First-principles data

## SnSe₂ (tin diselenide), isolated sheet, biaxial strain ε∥ = +1%
PBEsol+D3(BJ) results
valence band maximum below the vacuum level: 6.18 eV

## orthorhombic Mo₂Hf₃N₅ (Immm, #71)
SevenNet-l3i5 (machine-learned potential) results
volume: 11.3 Å^3/atom

## cubic AlV₄Te₈ (F-43m, #216)
r2SCAN results
remark: doubtful: it includes the strain energy of another functional's geometry
enthalpy of formation: -0.52 eV per atom

## 4H-silver (P6₃/mmc, #194), under uniaxial strain of +1.5% in the [1-100] direction, other dimensions fixed
SCC-DFTB (tight binding) results
remark: without LO-TO splitting
top zone-centre optical mode: 104 cm-1

## CdI₂ (cadmium iodide), isolated sheet, biaxial strain ε∥ = +1.5%
HSE06@PBE results
theoretical direct band gap: 3.631 eV

## tetragonal ordered InP₀.₅As₀.₅ (P-4m2, #115)
PBE results
energy relative to the R-3m phase: -215.3 meV atom⁻¹

## orthorhombic WHfSi₄ (Amm2, #38), in the TiWSi₄ lattice
vdW-DF-cx results
theoretical band gap: 0.00 eV

## Ruddlesden-Popper strontium orthotitanate
rigid-ion Morse (force field) results
volume: 13.8 Å^3/atom
lab value: volume = 13.58 Å³/atom (diffraction)